Task: estimate the r²SCAN result for trigonal Pd-Au-Ni-Sn compound PdAuNiSn (P3m1).
Answer: mean atomic volume 18.1 A^3/atom

Q: What does r²SCAN give for Zn2GeO4 (I-42m)?
A: The mean atomic volume is 13.2 A^3/atom.
In experiments on Zn2GeO4 (R-3), the volume is 13.41 Å³/atom (diffraction).

Q: What does HSE06 give for tetragonal ZrGeSb (P4/nmm)?
A: The mean atomic volume is 20.9 A^3/atom.

Q: What does r²SCAN give for tetragonal Li$_{2}$GeN$_{2}$ (I4/mmm)?
A: The mean atomic volume is 14.8 A^3/atom.

Task: estimate the optB88-vdW result for Cs4Au2PSb (Amm2).
Answer: mean atomic volume 39.4 A^3/atom

Task: estimate the PET-OMAD-S+D3(BJ) (machine-learned potential) result for tetragonal Li$_{6}$S$_{2}$Se (I4/mmm) (-0.75% biaxial strain in the (001) plane).
Answer: mean atomic volume 14.7 A^3/atom

Q: What does LDA give for cubic V-Pt-Mg compound V$_{6}$PtMg (Pm$\bar{3}$)?
A: The mean atomic volume is 13.3 A^3/atom.

Task: estimate the PBEsol result for orthorhombic Lu$_{2}$S$_{2}$Se (Immm).
Answer: mean atomic volume 24.8 A^3/atom

Task: estimate the r²SCAN result for tetragonal Cd$_{2}$ZnS$_{2}$Te (I$\bar{4}$m2).
Answer: mean atomic volume 26.2 A^3/atom

Task: estimate the r²SCAN result for Sn3Si2 (Imm2) (+1% uniaxial strain along [010]).
Answer: mean atomic volume 28.8 A^3/atom

Q: What does LDA give for CsKLi4AsP (Pmm2)?
A: The mean atomic volume is 22.8 A^3/atom.

Task: estimate the HSE12 result for rhombohedral zinc silicon arsenide (R3m) (-1% biaxial strain in the (11-20) plane).
Answer: mean atomic volume 21.6 A^3/atom